Calculated properties

scheelite-type lead(II) tungstate in I4<sub>1</sub>/a was studied in BEEF-vdW, where its ΔE<sub>f</sub> equals -1.98 eV per atom. In experiments on it, the formation enthalpy is -1121 kJ/mol (298 K, Kubaschewski's thermochemical tables).
Within r2SCAN, Heusler Ru<sub>2</sub>MnGa in Fm-3m is found to have a ΔE<sub>f</sub> of -0.34 eV per atom.
Pb<sub>2</sub>NbO<sub>2</sub>(SeO<sub>3</sub>)<sub>2</sub>Cl in P2<sub>1</sub> was studied in MS2, where its ΔE<sub>f</sub> equals -1.46 eV per atom.
Ba<sub>5</sub>Ta<sub>4</sub>O<sub>15</sub> in P-3m1 was studied in PBEsol, where its ΔE<sub>f</sub> equals -3.12 eV per atom.
AgTe in Pnma was studied in r2SCAN+rVV10, corrected for spin-orbit coupling, where its ΔE<sub>f</sub> equals -0.05 eV per atom.
indium monotelluride-II was studied in r2SCAN+rVV10, corrected for spin-orbit coupling, where its ΔE<sub>f</sub> equals -0.39 eV per atom. In experiments on InTe (I4/mcm), the formation enthalpy is -71.2 kJ/mol, or -0.369 eV/atom (298.15 K, direct synthesis in a calorimetric bomb).
sphalerite zinc telluride was studied in r2SCAN, corrected for spin-orbit coupling, where its ΔE<sub>f</sub> equals -0.56 eV per atom. In experiments on it, the formation enthalpy is -119.2 kJ/mol, or -0.6177 eV/atom (zincblende, 298 K).
K<sub>3</sub>Cr<sub>2</sub>P<sub>3</sub>S<sub>12</sub> in P2<sub>1</sub>/c was studied in rev-vdW-DF2 (remark: it relaxed far from the starting structure), where its ΔE<sub>f</sub> equals -0.74 eV per atom.
sodium indate (NaInO<sub>2</sub>) in R-3m was studied in HSE06, where its ΔE<sub>f</sub> equals -1.68 eV per atom.
Within PBE0, barium zinc fluoride (BaZnF<sub>4</sub>) in Cmc2<sub>1</sub> is found to have a ΔE<sub>f</sub> of -3.30 eV per atom.
baryte (barium sulfate) was studied in PBE0, where its ΔE<sub>f</sub> equals -2.36 eV per atom. In the lab, it shows a formation enthalpy of -1473 kJ/mol, or -2.544 eV/atom (barite, 298 K).
Ba<sub>2</sub>YInTe<sub>5</sub> in Cmc2<sub>1</sub> was studied in PBE0, where its ΔE<sub>f</sub> equals -1.56 eV per atom.